Computed values

RbAgSb2S4 (C2) / MACE-MPA-0 (machine-learned potential) (remark: without LO-TO splitting) / highest zone-center phonon: 333 cm-1
BaCrNiAs2 (I-4m2), at a pressure of 16 GPa / r2SCAN meta-GGA (remark: without LO-TO splitting) / highest zone-center phonon: 348 cm-1
K2AlTlTe4 (I-42m) / HSE06 hybrid DFT (remark: without LO-TO splitting) / highest zone-center phonon: 301 cm-1
Ag3Cd (Pm-3m) / GGA-PBEsol (remark: without LO-TO splitting) / highest zone-center phonon: 163 cm-1
Sr2ScNbO6 (C2/m), +1.2% shear strain between [001] and [010] / r2SCAN meta-GGA (remark: without LO-TO splitting) / highest zone-center phonon: 819 cm-1
NaSrAlF6 (P312) / HSE06 hybrid DFT (remark: doubtful: two programs disagree under PBEsol; without LO-TO splitting) / highest zone-center phonon: 556 cm-1
Li4AgCl5 (R-3m) / r2SCAN+D3(BJ)-ATM (remark: without LO-TO splitting) / highest zone-center phonon: 401 cm-1
A15 V3Pt (Pm-3n) / MEAM (force field) (remark: without LO-TO splitting) / highest zone-center phonon: 269 cm-1
V3CuN (Pm-3m) / GGA-PBEsol (remark: without LO-TO splitting) / highest zone-center phonon: 779 cm-1
V4Pd (Fmmm) / HSE06 hybrid DFT (remark: without LO-TO splitting) / highest zone-center phonon: 289 cm-1
Pb3ZnSeTe3 (Pm), in the unit cell of Hg3ZnSeTe3 / r2SCAN meta-GGA (remark: without LO-TO splitting) / highest zone-center phonon: 222 cm-1
ZnBiI (Cmcm), +0.8% uniaxial strain along [001] / MACE-MPA-0+D3(BJ) (machine-learned potential) (remark: without LO-TO splitting) / highest zone-center phonon: 170 cm-1
α-Sn, under biaxial strain of +1% in the (110) plane / PET-OMat-S (machine-learned potential) (remark: without LO-TO splitting) / highest zone-center phonon: 175 cm-1 [observed: Sn (alpha-Sn, diamond structure, Fd-3m): highest zone-centre phonon = 197 cm⁻¹ (film, Raman spectroscopy)]
GaAl3BP5 (R3m), in the unit cell of GaAl3BAs5 / r2SCAN meta-GGA (remark: without LO-TO splitting) / highest zone-center phonon: 665 cm-1
HfZr2Co3Zn3In3 (Imm2), ε_biax = +1.5% in the (001) plane, all other strains zero / GGA-PBEsol (remark: without LO-TO splitting) / highest zone-center phonon: 220 cm-1
AlGaSe2 (Cm) / r2SCAN+D3(BJ) (remark: without LO-TO splitting) / highest zone-center phonon: 417 cm-1
Y2Ag2Te (P-6m2), on the lattice of Y2Cu2Te / GGA-PBEsol (remark: without LO-TO splitting) / highest zone-center phonon: 345 cm-1
RbSrAs (P4/nmm) / PET-OMat-S (machine-learned potential) (remark: without LO-TO splitting) / highest zone-center phonon: 148 cm-1
Ti2Se3 (R-3c) / r2SCAN meta-GGA (remark: without LO-TO splitting) / highest zone-center phonon: 315 cm-1
Al6WO12 (R-3) / r2SCAN meta-GGA (remark: without LO-TO splitting) / highest zone-center phonon: 901 cm-1
Cs2RbTlCl4 (I4/mmm) / HSE06 hybrid DFT (remark: without LO-TO splitting) / highest zone-center phonon: 129 cm-1
In4SeS3 (Cm), under biaxial strain of -0.5% in the (100) plane / r2SCAN+D3(BJ) (remark: without LO-TO splitting) / highest zone-center phonon: 313 cm-1
TiCuZnAl (F-43m) / SevenNet-l3i5 (machine-learned potential) (remark: without LO-TO splitting) / highest zone-center phonon: 264 cm-1
SrCaI4 (P2/m), ε_biax = +2% in the (100) plane, all other strains zero / HSE06+D3 (remark: without LO-TO splitting) / highest zone-center phonon: 181 cm-1